formula, symmetry, case, theory, remark, result, lab value
CuAlSe2, P42/m, +1.5% biaxial strain in the (001) plane, DFT (r2SCAN), -, calculated band gap 2.8 eV, unstrained CuAlSe2 (I-42d): band gap 2.67 eV (295 K)
Hf2V2W3, R-3m, -, SevenNet-0 (machine-learned potential), -, volume 17 Å³/atom, -
AuSn2In, I4/mmm, on the lattice of AuAg2In, AM05, doubtful, mean Fermi velocity 13.98 10⁵ m/s, -
Sc2O2S, P-3m1, +3% biaxial strain in the (0001) plane, hybrid DFT (HSE06), -, calculated smallest direct gap 3.952 eV, -